First-principles data

| Crystal | Space group | Case | Method | Remark | Result | experiment |
|---|---|---|---|---|---|---|
| wurtzite cadmium sulfide | P6_3mc | - | HSE06 | - | high-frequency dielectric constant 5.09 | electronic permittivity = 5.2 (wurtzite, 298 K) |
| monoclinic thallium gallium diselenide | - | - | optB88-vdW | - | theoretical band gap E_g 1.20 eV | band gap = 1.93 eV (indirect) |
| Zr3Al | Pm-3m | - | PBEsol | - | average volume per atom 20.3 Å^3/atom | volume = 21.18 Å³/atom (diffraction) |
| SrFe2As2 (Sr-122) | I4/mmm | - | revPBE+D3 | without LO-TO splitting | ω_max(Γ) 303 cm-1 | highest zone-centre phonon = 264 cm⁻¹ (tetragonal ThCr2Si2 type, 300 K, polarized Raman scattering) |
| scheelite-type barium molybdate | - | - | HSEsol | - | static ε_r 9.4 | static permittivity = 9.84 (microwave dielectric measurement) |
| CaFe2O4-type strontium indate | - | - | PBE+D3 | - | theoretical band gap E_g 1.94 eV | band gap = 3.6 eV (tunnel structure) |
| B1 barium telluride | - | - | AM05 | - | theoretical band gap E_g 1.58 eV | - |
| ScNi2 | Fd-3m | - | PBEsol | - | E_form -0.54 eV/atom | formation enthalpy = -129 kJ/mol (powder, direct synthesis calorimetry) |
| CrB-type niobium monoboride | - | - | vdW-DF3-opt2 | - | E_form -0.81 eV/atom | - |
| bcc Fe | Im-3m | - | r2SCAN+rVV10 | - | G_iso 69.2 GPa; isotropic modulus of elasticity E 184 GPa; orientation-averaged Poisson's ratio 0.332; c11 233 GPa; c12 157 GPa; c13 157 GPa | shear modulus = 81.4 GPa (α), Young's modulus = 212 GPa (polycrystal, 293 K, flexural resonance), Poisson's ratio = 0.29 (Armco iron), C11 = 237 GPa (α, single crystal), C12 = 135 GPa (α, single crystal, 298 K) |
| La2O2(SO4) | C2/c | - | optB86b-vdW | - | theoretical band gap E_g 4.70 eV | band gap = 5.3 eV (monoclinic) |
| Zr2Ag | I4/mmm | - | AM05 | - | lattice parameter a 3.212 Å; lattice constant c 11.980 Å | a = 3.253 Å (C11b) |
| NaCeP2Se6 | P2_1/c | - | revPBE+D3 | - | average volume per atom 23.8 Å^3/atom | volume = 25.52 Å³/atom (293 K, diffraction) |
| α-copper indium diselenide | - | - | MS2 | - | incompressibility 60 GPa | bulk modulus = 72 GPa (X-ray diffraction in a diamond anvil cell) |
| Ba3Bi2TeO9 | P-3c1 | - | RPBE | - | E_form -1.74 eV/atom | - |
| monoclinic lithium zirconate | C2/c | - | PBE | - | theoretical direct band gap 3.94 eV | smallest direct gap = 5.5 eV (powder, UV-vis diffuse reflectance) |
| Ti3SiC2 | P63/mmc | - | PBE | - | c33 350 GPa; c44 150 GPa; c66 137 GPa | - |
| Fe2MnGa | Fm-3m | - | rVV10 | in its own antiferromagnetic order | magnetic moment 0.00 μ_B/atom | - |
| RbPSe6 | Pca2_1 | structure from r2SCAN with the rVV10 vdW correction | LC-ωPBE | - | theoretical direct band gap 7.36 eV | - |
| Tl2Cd2(SO4)3 (thallium cadmium sulfate) | P2_13 | - | r2SCAN | - | theoretical band gap E_g 5.00 eV | - |
| 1T-zirconium diselenide | P-3m1 | - | r2SCAN+D4 | - | maximum phonon frequency at Γ with the non-analytical term correction 263 cm-1 | - |
| delafossite cuprous ferrite | R-3m | - | BLYP | - | lattice parameter a 3.111 Å; lattice constant c 17.273 Å | a = 3.035, c = 17.166 Å (delafossite) |
| marcasite-type iron diselenide | - | - | HSEsol | - | Debye temperature 499 K | Debye temperature = 366 K (calorimetric) |
| Nb2AlC MAX phase | P6_3/mmc | - | rVV10 | - | c33 291 GPa; c44 138 GPa; c66 104 GPa | - |